DFT results

| Formula | Symmetry | System | measured | Method | Remark | Calculated smallest direct gap [eV] |
|---|---|---|---|---|---|---|
| wurtzite AlN | P63mc | +3.6% biaxial strain in the (0001) plane, other dimensions held | unstrained AlN (wurtzite, P63mc): band gap = 6.0 eV (300 K) | DFT (r2SCAN) | - | 4.076 |
| SrTi2SnO6 | P4/mmm | - | - | hybrid DFT (HSE06) | - | 2.661 |
| ordered Sc0.6Al0.4N | #166 | biaxially strained by +2.4% in the (0001) plane, cell otherwise fixed | - | DFT (PBE) | - | 1.675 |
| SnMgO2 | #8 | - | - | HSE06@PBE | - | 3.303 |
| CaTiO3 | P4mm | - | CaTiO3 (orthorhombic perovskite, Pnma): smallest direct gap = 3.5 eV (Gamma-Gamma, approximate) | RPBE+U | doubtful: it relaxed to a cell whose proportions differ from the given one's by over 8% | 3.313 |
| Sr2InSbN4 | #12 | (001) biaxial strain, ε = +1.5% | - | PBE0@PBE | - | 2.187 |
| ordered Mg0.25Zn0.75O | #156 | (0001) biaxial strain, ε = +1% | Mg0.25Zn0.75O (alloy, wurtzite, P63mc): band gap = 3.8 eV (film, 300 K, optical absorption) | DFT (PBE) | - | 1.140 |
| NaBH4 | #63 | - | - | HSE06@PBE | - | 7.849 |
| ordered Cd0.25Zn0.75S0.5Te0.5 | #35 | biaxially strained by +2% in the (010) plane, cell otherwise fixed | - | HSE06@PBE | - | 1.457 |
| Zn4GeSiO8 | I-4 | +4.5% uniaxial strain along [100] | - | DFT (PBEsol) | - | 2.345 |
| beta-InGaO3 | - | uniaxially strained by -1.5% along [010], zero transverse strain | unstrained InGaO3 (β-Ga2O3 type, C2/m): band gap = 3.3 eV (approximate) | HSE06@PBE | - | 3.577 |
| cubic PbZrO3 | #221 | - | - | PW91 | - | 2.432 |
| MgGeO3 ilmenite | - | - | MgGeO3 (Pbca): optical gap = 5.68 eV (polycrystal, 295 K, diffuse reflectance) | DFT (PBE) | - | 4.140 |
| CsKF2 | P4/mmm | - | - | GW (G0W0 from PBE) | - | 8.445 |
| ordered Hf0.5Zr0.5O2 | #115 | (001) biaxial strain, ε = -1.6% | - | GW (G0W0 from LDA) | - | 6.261 |
| ScAlN2 | P3m1 | - | - | GW (G0W0 from PBE) | - | 4.463 |
| Ba2SnTiO6 | P4mm | started as Pm | - | rSCAN | - | 3.420 |
| rutile (TiO2) | - | (001) biaxial strain, ε = +0.5% | unstrained TiO2 (rutile, P42/mnm): smallest direct gap = 3.2 eV | AM05 | - | 1.817 |
| BaAl2HfO6 | I-42m | - | - | HSE06@PBE | - | 5.155 |
| Y2Sc4InN7 | #107 | shear strain of +0.75% between the [100] and [001] directions | - | DFT (PBEsol) | doubtful: the gap is so narrow that the bands may be crossed or inverted | 0.067 |
| cuprite (Cu2O) | - | +1.5% axial strain in the [111] direction | unstrained Cu2O (Pn-3m): band gap = 2.1 eV (direct) | mBJ | - | 0.788 |
| TiSiC2 | R3m | - | - | AM05 | - | 1.352 |
| ordered Mg2Cd0.5Zn0.5As2 | #6 | (100) biaxial strain, ε = -1% | - | HSE06@PBE | - | 1.088 |
| HfO2 | #137 | (001) biaxial strain, ε = +1.5% | unstrained HfO2 (phase not stated): smallest direct gap = 5.9 eV | HSE06@PBE | - | 6.394 |
| Y2CdSe4 | #227 | P = 2 GPa | - | PBEsol0 | - | 2.021 |
| cubic perovskite CsCaBr3 | Pm-3m | - | - | DFT (PBEsol) | - | 4.646 |
| ordered Ba2Zr0.5Ti0.5SnO6 | #139 | biaxially strained by +2% in the (100) plane, cell otherwise fixed | - | r2SCANh | - | 3.155 |
| Sr3O2S | #164 | - | - | DFT (PBEsol) | - | 2.579 |
| ordered BaZr0.5Ti0.5O3 | #225 | P = 20 GPa | - | GW (G0W0 from PBE) | - | 4.036 |
| Cs2HfI6 | #225 | - | - | PBE0@PBE | - | 3.952 |
| WSeS | #8 | (001) biaxial strain, ε = +2% | WSeS (alloy, P63/mmc): optical gap = 1.77 eV (1 layer, micro-photoluminescence peak) | PBE+D3(BJ) | - | 0.835 |
| ordered AlAs0.5P0.5 | #115 | in the unit cell of Ga2AsP | - | PBE0 | - | 2.884 |